First-principles data

- trigonal O1 Pb2 Ti6 [No. 164]: DFT-LDA average DOS within approximately ±0.4 eV of the Fermi level 1.065 states/eV per atom
- orthorhombic Hf2 Ni2 Ti1 (001) surface [No. 71], film 4.2 angstroms in thickness: DFT (PBEsol) computed E_g 0.00 eV
- Sn2SiSeS3 [Cm]: TASK hole effective mass (harmonic mean over directions) 0.327 m0
- hexagonal La1 Pd1 Pt4 [No. 187], In_Pd defect, site fraction 1/6: SG4 (remark: doubtful: it includes the strain energy of another functional's geometry) substitution energy -0.01 eV
- cubic Rb2TiF6, O_F defect, site fraction 1/24: HISS computed maximum gap around the Fermi energy 4.393 eV, computed energy gap between occupied and unoccupied states 0.000 eV, cell spin magnetic moment 1 μB, largest atomic spin magnetic moment 0.911 μB
- trigonal C3 Si1 Ti1 W1 (11-20) surface [No. 156], film 6.3 angstroms in thickness: HSE06 hybrid DFT (remark: doubtful) electron affinity (EA) 3.89 eV
- trigonal Mo2 N4 Ti1 V1 [No. 156]: PBEsol+DMFT computed E_g 0.00 eV
- orthorhombic B4 Mo3 [No. 71]: LAK computed E_g 0.00 eV
- ZrIr7 [Fm-3m], neutral Ir vacancy (next to 12 Ir), 32-atom cell, Ir-rich: PET-OMAD-S (machine-learned potential) defect formation enthalpy ΔH_f 2.63 eV
- tetragonal C2 Mg1 [No. 136], Au_Mg defect, site fraction 1/16: HSE06 hybrid DFT lattice constant a 3.925 Å, unit-cell parameter c 4.973 Å, average distance from the dopant site to its 2 nearest neighbors 2.042 Å, relative change in mean atomic volume 0.371 %
- HfTiIr4Zn2 [P4/mmm], neutral Hf vacancy, 32-atom cell: r2SCAN+SOC average DOS within approximately ±0.4 eV of the Fermi level 0.312 states/eV per atom
- monoclinic Ga8 In2 P5 Sb5 [No. 8]: r2SCAN meta-GGA lattice constant a 34.11 Å, unit-cell edge length b 4.157 Å, unit-cell parameter c 7.224 Å
- tetragonal Mg1 Nb1 Zn2 (110) surface [No. 123], film 8.3 angstroms in thickness: r2SCAN+rVV10 (remark: doubtful) average DOS within approximately ±0.2 eV of the Fermi level 0.506 states/eV per atom
- tetragonal ordered Cd0.8Hg0.2Te [No. 119]: Stillinger-Weber (force field) G_H 18.74 GPa, Young's modulus (Voigt–Reuss–Hill average) 49.02 GPa, single-crystal elastic constant C11 69.75 GPa, single-crystal elastic constant C12 25.09 GPa, single-crystal elastic constant C13 32.87 GPa, single-crystal elastic constant C33 61.88 GPa
- monoclinic As2 Ga3 In1 N2 (010) surface [No. 8], film 3.6 angstroms in thickness: DFT-LDA electron affinity (EA) 3.62 eV
- Sc3Ni8In [P3m1]: DFT (PBEsol) average DOS within approximately ±0.4 eV of the Fermi level 0.839 states/eV per atom, G_H 64.57 GPa, Young's modulus (Voigt–Reuss–Hill average) 170.8 GPa, single-crystal elastic constant C11 264.3 GPa, single-crystal elastic constant C12 119.2 GPa, single-crystal elastic constant C13 101.2 GPa
- Sr2Rh4InAs3 [P-4m2], neutral Rh vacancy (site 1 of 3), 30-atom cell: HSE06 hybrid DFT average DOS within approximately ±0.4 eV of the Fermi level 0.396 states/eV per atom
- hexagonal diamond Si [No. 194], Te_Si defect, site fraction 1/72: M05 computed maximum gap around the Fermi energy 0.854 eV; vs observed: undoped Si (4-layer polytype, P63/mmc): band gap = 1.2 eV (optical transmission)
- triclinic Ba2 La1 O6 Ru1 [No. 2], F_O defect (site 3 of 3), site fraction 1/24: HISS (remark: not the ground state; doubtful) computed maximum gap around the Fermi energy 2.045 eV
- monoclinic Co1 F5 Mg1 [No. 15], V_F^{0} defect (site 3 of 3), calculated in a cell of 28 atoms: r2SCAN meta-GGA (remark: not the ground state) cell spin magnetic moment 15 μB, largest atomic spin magnetic moment 3.134 μB
- LuHOSe [P21/m], (100) surface, 5.1 Å film: MACE-MPA-0 (machine-learned potential) γ_surf 0.48 J/m^2
- scheelite-type CaMoO4 [I41/a]: HSE03 computed maximum gap around the Fermi energy 4.800 eV, computed energy gap between occupied and unoccupied states 4.800 eV; vs observed: band gap = 3.79 eV (tetragonal scheelite, powder, UV-vis diffuse reflectance)
- orthorhombic As3 Ga6 P2 Sb1 [No. 25]: DFT (PBEsol) mean atomic volume 22.6 Å^3/atom
- L10 NiPt [P4/mmm], Ag substituting for Ni, 12.5% Ag: DFT (PBEsol) average DOS within approximately ±0.4 eV of the Fermi level 1.444 states/eV per atom, spin polarization ratio near the Fermi energy -33.52 %, cell spin magnetic moment 7.237 μB, largest atomic spin magnetic moment 0.741 μB